{"compound": "SrPt2", "space_group": "Fd-3m", "method": "GGA-PBE", "V/N [Å3/atom]": 20}
{"compound": "tetragonal CrO6SbSr2", "space_group": "I4/m, #87", "method": "r2SCAN+U", "V/N [Å3/atom]": 12}
{"compound": "cubic MgOsScSn", "space_group": "F-43m, #216", "method": "r²SCAN", "V/N [Å3/atom]": 18}
{"compound": "rhombohedral Mn3O12Re2", "space_group": "R-3, #148", "method": "r²SCAN", "V/N [Å3/atom]": 10}
{"compound": "cubic C6Cs2N6ReSc", "space_group": "Fm-3m, #225", "method": "r²SCAN", "V/N [Å3/atom]": 19}
{"compound": "Sr2CoCrO5", "space_group": "Ima2", "method": "r2SCAN+U", "V/N [Å3/atom]": 14}
{"compound": "Mn4FePd3", "space_group": "I4/mmm", "method": "r²SCAN", "V/N [Å3/atom]": 14}
{"compound": "tetragonal AsEuFZn", "space_group": "P4/nmm, #129", "method": "r²SCAN", "V/N [Å3/atom]": 19}
{"compound": "rhombohedral Re2Y", "space_group": "R-3m, #166", "method": "r²SCAN", "V/N [Å3/atom]": 19}
{"compound": "orthorhombic PRh3", "space_group": "Cmcm, #63", "method": "r²SCAN", "V/N [Å3/atom]": 14}
{"compound": "Li2MgGe", "space_group": "F-43m", "method": "GGA-PBE", "V/N [Å3/atom]": 17}
{"compound": "monoclinic HoK3S3", "space_group": "C2/m, #12", "method": "r²SCAN", "V/N [Å3/atom]": 33}
{"compound": "rhombohedral Mn5Nb2O12", "space_group": "R-3, #148", "method": "PBE+U", "V/N [Å3/atom]": 12}
{"compound": "La2Fe2As3", "space_group": "P2/c", "method": "r²SCAN", "V/N [Å3/atom]": 23}
{"compound": "cubic AuBaBiSr", "space_group": "F-43m, #216", "method": "r²SCAN", "V/N [Å3/atom]": 34}
{"compound": "Cu2AuSn", "space_group": "Pmmn", "method": "r²SCAN", "V/N [Å3/atom]": 16}
{"compound": "trigonal Al3Ni2Pt", "space_group": "P-3m1, #164", "method": "r²SCAN", "V/N [Å3/atom]": 13}
{"compound": "monoclinic niobium ditelluride", "space_group": "P2/m, #10", "method": "r2SCAN+rVV10", "V/N [Å3/atom]": 27, "expt.": "NbTe2 (C2/m): volume = 26.20 Å³/atom (diffraction)"}
{"compound": "triclinic H5N3O12S7", "space_group": "P1, #1", "method": "r2SCAN+D4", "V/N [Å3/atom]": 13}
{"compound": "orthorhombic AgCs2S4V", "space_group": "Fddd, #70", "method": "GGA-PBE", "V/N [Å3/atom]": 33, "expt.": "volume = 30.87 Å³/atom (diffraction)"}
{"compound": "monoclinic MoO4Ta", "space_group": "P2/c, #13", "method": "r2SCAN+rVV10", "V/N [Å3/atom]": 12}
{"compound": "hexagonal CaGaGe", "space_group": "P63/mmc, #194", "method": "r2SCAN+rVV10", "V/N [Å3/atom]": 22, "expt.": "volume = 22.31 Å³/atom (diffraction)"}
{"compound": "tetragonal MnO4Rb3", "space_group": "I-42m, #121", "method": "GGA-PBE", "V/N [Å3/atom]": 22}
{"compound": "cubic Cl6CrInRb2", "space_group": "Fm-3m, #225", "method": "r2SCAN+U", "V/N [Å3/atom]": 29}